DFT results

At the PBE+D3(BJ) level, ZrPtSe4 (P2/m) shows a cell volume per atom of 22.2 Å³/atom. According to PBE, a (100)-oriented MgPbO₂ surface (P4/nmm, #129) (9.6 Å thick) has an ionization energy of 4.96 eV. At the PBE level, a (112̄0)-oriented AlInScN₃ surface (P3m1, #156) (6.2 Å thick) shows an ionization energy of 4.25 eV. At the PBEsol+D3(BJ) level, Sn substituting for As in Sb3AsSe3 (R3m) (1 in 4) (remark: doubtful: it includes the strain energy of another functional's geometry) shows a substitution energy of -0.23 eV. According to PBE, LiB₂C₄ (Cmmm, #65) has a density of electronic states g(E) within roughly 0.4 eV on either side of the Fermi level of 0.191 states/eV per atom. According to LDA, ZrCu5 (F-43m) has a density of electronic states g(E) within roughly 0.4 eV on either side of the Fermi level of 0.456 states/eV per atom. At the LDA level, a neutral F interstitial in GeSi3O8 (Cmmm) (24-atom cell) shows a total magnetization of the cell of 1 μ_B and a largest single-site spin moment (m_max) of 0.604 μ_B. According to PBEsol, a Br dopant on a S site (Br_S) (4-fold site) in MnNb₄C₂S₄ (P2/m, #10) (x_Br = 12.5%) has a density of electronic states g(E) within roughly 0.4 eV on either side of the Fermi level of 0.396 states/eV per atom, a spin polarization near the Fermi level of -3.62 %, a total magnetization of the cell of 8.075 μ_B and a largest single-site spin moment (m_max) of 3.671 μ_B. According to PBEsol, a neutral Cr-on-Mg antisite in MgCr2O4 (I41/amd) (28-atom cell) has a calculated energy of the lowest unoccupied state relative to the highest occupied state of 0.000 eV. At the PBE level, a neutral vacant Si site (Va_Si) (site 4 of 5) in Ge₇Si₅ (Cm, #8) (36-site supercell) (remark: doubtful) shows a total magnetization of the cell of 0.254 μ_B and a largest single-site spin moment (m_max) of 0.022 μ_B. According to SevenNet-l3i5 (machine-learned potential), a neutral vacant Si site (Va_Si) (next to 2 Ge and 2 Si) in ordered Si₀.₅Ge₀.₅ (Pmc2₁, #26) (24-atom simulation cell, Ge-rich chemical potentials) has a defect formation enthalpy ΔH_f of 1.70 eV. At the PBE level, a (100)-oriented Co2Si-type Ni₂Ge surface (10.3 Å thick) shows a density of electronic states g(E) within roughly 0.2 eV on either side of the Fermi level of 0.628 states/eV per atom. According to PBE, a neutral vacant Cu site (Va_Cu) in HgCuZr₄ (P4/mmm, #123) (24-site supercell) has an avg. 1NN radial relaxation around the defect (+ outward, − inward) of -0.041 Å and a largest host-atom relaxation distance of 0.061 Å. At the PBE level, HfTiN2O (Cc) shows a mean nearest-neighbour (NN) distance of hafnium for a coordination number of 6 of 2.182 Å. At the vdW-DF-cx level, B11 CuTi shows a density of electronic states g(E) within roughly 0.4 eV on either side of the Fermi level of 0.588 states/eV per atom. At the r2SCAN level, neutral antisite Ag on the Cu sublattice (Ag_Cu) in Cu₃AgO₂ (R3̄m, #166) (vs. pure elements, 24 atoms/cell) shows a defect formation enthalpy ΔH_f of 0.66 eV. At the PBE0@PBE level, a sheet of 3R-WS2 (R3m) (2 layers) shows a calculated E_g of 2.57 eV. Experiment gives WS2 (R3m) an optical gap of 2.02 eV (film, 1 layer, photoluminescence band centre). According to r2SCAN, a neutral vacant N site (Va_N) in ZrHfCN (P4/mmm, #123) (32-site supercell) has an avg. 1NN radial relaxation around the defect (+ outward, − inward) of 0.082 Å and a largest host-atom relaxation distance of 0.091 Å. According to revPBE+D3(BJ), CuAu-ordered GaAs₀.₅Sb₀.₅ (P4̄m2, #115) has a cell volume per atom of 25.5 Å³/atom. According to rev-vdW-DF2, Mo₂TiWTe₈ (Cm, #8) has a density of electronic states g(E) within roughly 0.4 eV on either side of the Fermi level of 0.398 states/eV per atom. According to HSE06@PBE, a (0001)-oriented alpha-quartz GeO₂ surface (11.4 Å thick) has a calculated E_g of 5.24 eV. Measurements on bulk GeO2 (hexagonal, quartz type, P3121) find a band gap of 6.6 eV. According to PBEsol, Al₂NP (R3m, #160) has a bulk elastic modulus of 111 GPa. According to PBEsol, a (112̄0)-oriented FeNi surface (R3̄m, #166) (4.9 Å thick) has a magnetic moment per atom of 1.73 μ_B/atom. At the PBE level, Ga substituting for Fe in FeCoSi4 (R-3m) (1 in 4) (remark: doubtful) shows a ⟨d⟩ from the doped site to its 8 NNs of 2.520 Å. According to SevenNet-0 (machine-learned potential), PtPd₃Te₄ (P3̄m1, #164) (remark: without LO-TO splitting) has a highest Γ-point phonon frequency of 110 1/cm. At the r2SCAN level, YLuO3 (P3m1) shows a unit-cell edge length a of 3.620 Å, a c-axis length of 5.800 Å, a density ρ of 7.868 g/cm³, an average nearest-neighbour interatomic distance of 2.246 Å and a separation of the closest pair of atoms of 2.160 Å. At the r2SCAN level, a Sb dopant on a S site (Sb_S) (next to 4 Cd) in ZnCd₂S₃ (P3m1, #156) (1 in every 12 substituted) shows a unit-cell edge length a of 4.035 Å, a c-axis length of 10.21 Å, a ⟨d⟩ from the doped site to its 4 NNs of 2.729 Å and a relative variation of the volume per atom of 2.488 %. At the LDA level, ordered In₀.₅Ga₀.₅Se (R3m, #160) (remark: doubtful: the gap is so narrow that the bands may be inverted) shows a hole conductivity effective mass (directional harmonic mean) of 0.093 mₑ. At the PBE level, a (0001)-oriented film of NiRe₃ (thickness of about 9 Å, with substitution of the outermost Ni by Pd) shows a density of electronic states g(E) within roughly 0.2 eV on either side of the Fermi level of 0.562 states/eV per atom. According to PBEsol, a (110)-oriented fcc Sn surface (8.4 Å thick) has a surface formation energy of 0.49 J/m2. In the lab, Sn (I41/amd) shows a mean surface energy of 0.673 J/m² (at melting point, in vacuum, zero creep). At the PBE level, L10 CuNi shows a mean carrier speed at the Fermi energy of 2.904 10⁵ m/s. At the LDA (VWN) level, ordered Na₁.₂₅Li₀.₇₅O (P4̄3m, #215) shows an average electron effective mass of 0.40 mₑ.